Ni7PdSi8 in Cm, monoclinic, (001) in-plane biaxial strain of -2% / PBEsol / lattice constant a: 10.15 Å / lattice constant b: 6.572 Å / lattice constant c: 7.650 Å / density: 6.440 g/cm³ / mean distance to the nearest neighbour: 2.269 Å / shortest distance from Ni to its first shell of neighbours: 2.237 Å
Sc2InAl2N5 in C2/m / PBEsol / volume: 10.3 Å³/atom
lanthanum ditelluride (LaTe2) in Pa-3, cubic / rVV10 (remark: doubtful: it includes the strain energy of another functional's geometry) / formation energy: -1.05 eV/atom
Ni3IrSi4 in Cc, monoclinic, +0.8% strain applied along the [001] axis / r2SCAN / volume: 12.6 Å³/atom
ZrSSe, sheet / RPBE / ionization potential: 5.76 eV
Be2CaN2 in P-3m1, trigonal / LDA / hole mass (harmonic mean over directions): 0.559 m_e
cubic titanium carbide / LDA / bulk modulus: 280 GPa [lab value: bulk modulus 242 GPa (rock-salt)]
W3Mo in R-3m, +2% biaxial strain in the (0001) plane, other dimensions held / PBE / density of states within about 0.2 eV of the Fermi level: 0.506 states/eV per atom / mean Fermi velocity: 7.329 10⁵ m/s / energy relative to the unstrained cell: 25.42 meV/atom / mean in-plane stress, positive in tension: 12.32 GPa
AuBiSn2O6 in Pmm2 / PBE / formation energy: -1.03 eV/atom
ordered ZnS0.5Se0.5 in P3m1, trigonal, (0001) in-plane biaxial strain of +1% / r2SCAN / energy relative to the unstrained cell: 1.568 meV/atom / mean in-plane stress, positive in tension: 1.463 GPa
ordered Hf0.5Ti0.5N in P-6m2, hexagonal / PBEsol / resistivity times mean free path, ρλ (in the basal plane): 23.75 10⁻¹⁶ Ω m² / resistivity times mean free path, ρλ (along c): 8.278 10⁻¹⁶ Ω m²
SnSi11 in R3, rhombohedral, in the unit cell of GeSi11 / LDA / elastic constant C33: 224.6 GPa / elastic constant C44: 43.75 GPa
ordered NbW0.5Mo0.5O4 in Pmmm, orthorhombic / PET-OMat-S (machine-learned potential) (remark: doubtful: it relaxed to a cell whose proportions differ from the given one's by over 8%) / bulk modulus: 206 GPa
w-aluminum nitride, +2% strain applied along the [11-20] axis / MEAM (force field) / volume: 10.5 Å³/atom [lab value: unstrained AlN (P63mc): volume 10.43 Å³/atom (diffraction)]
cobalt aluminide (CoAl) in Pm-3m, cubic, in the unit cell of RhAl / PBEsol / density of states within about 0.2 eV of the Fermi level: 0.582 states/eV per atom / mean Fermi velocity: 2.694 10⁵ m/s / largest spin moment on one atom: 0.000 μB
L21 Co2ZnGe / PBE / lowest optical phonon at the zone centre (negative if imaginary): 181.8 cm⁻¹
VTaK2O6 in P4mm, tetragonal / MACE-MPA-0 (machine-learned potential) / volume: 15.5 Å³/atom
LiPtCoF6 in Cc / PBE+U / largest spin moment on one atom: 2.770 μB
monoclinic HfO2 in P21/c, -0.75% biaxial strain in the (001) plane / PBE / lattice constant a: 5.102 Å / lattice constant b: 5.151 Å / lattice constant c: 5.357 Å / density: 10.07 g/cm³ / mean distance to the nearest neighbour: 2.069 Å / shortest distance from Hf to its first shell of neighbours: 2.033 Å [lab value: HfO2 (P21/c): a = 5.116, b = 5.172, c = 5.295 Å (on the paper's own axes); unstrained HfO2 (monoclinic, P21/c): density 10.3 g/cm³ (powder)]
ZnCd2O3 in C2/m, monoclinic / PBEsol / volume: 13.1 Å³/atom
potassium metaantimonate (KSbO3) in Pnma, orthorhombic / HSE06@PBE (remark: doubtful: a single step from semilocal orbitals may not be sound here) / computed smallest direct gap: 0.563 eV
CuMgPCl in I-4m2, tetragonal / r²SCAN+rVV10 / computed band gap: 0.00 eV
Ga2GeSiO7 in Cm / PBEsol / lowest optical phonon at the zone centre (negative if imaginary): -45.32 cm⁻¹ / mean electronic relative permittivity: 3.644 / long-wavelength refractive index (mean over directions): 1.909
Ti8C5 in R-3m, +3% biaxial strain in the (0001) plane / SCAN / density of states within about 0.4 eV of the Fermi level: 0.479 states/eV per atom
ordered Sn0.5Ge0.5O2 in Cmmm, orthorhombic / HSE06@PBE / computed band gap: 2.37 eV
AlInO3 in Cm, monoclinic / SevenNet-l3i5+D3(BJ) (machine-learned potential) (remark: without LO-TO splitting) / highest zone-center phonon: 759 cm-1
27R-silicon carbide, -1.6% strain applied along the [11-20] axis / Vashishta (force field) / volume: 10.2 Å³/atom [lab value: unstrained SiC (27-layer polytype, R3m): volume 10.34 Å³/atom (diffraction)]
CoYS3 in Pm-3m, cubic / PBEsol / volume: 17.1 Å³/atom
B3 zinc oxide / PBEsol / electron effective mass: 0.11 m_e [lab value: ZnO (P63mc): electron mass 0.24 mₑ]
wurtzite GaSb in P63mc / PBE / shear modulus (Hill average): 28.22 GPa / Young's modulus (Hill average): 70.05 GPa / elastic constant C11: 86.15 GPa / elastic constant C12: 28.79 GPa / elastic constant C13: 18.84 GPa / elastic constant C33: 100.7 GPa [lab value: GaSb (F-43m): shear modulus 34 GPa (polycrystal, 298 K); GaSb (sphalerite, F-43m): Young's modulus 76 GPa]
dinickel germanide (Ni2Ge) in P63/mmc, hexagonal, under 4.5 GPa / BLYP / density of states within about 0.2 eV of the Fermi level: 0.583 states/eV per atom
ordered InP0.5Sb0.5 in R-3m, rhombohedral / PBE / density: 6.339 g/cm³ / mean distance to the nearest neighbour: 2.855 Å / lattice constant a: 4.000 Å / lattice constant c: 21.68 Å / mean distance from the P site to its 6 nearest neighbours: 2.769 Å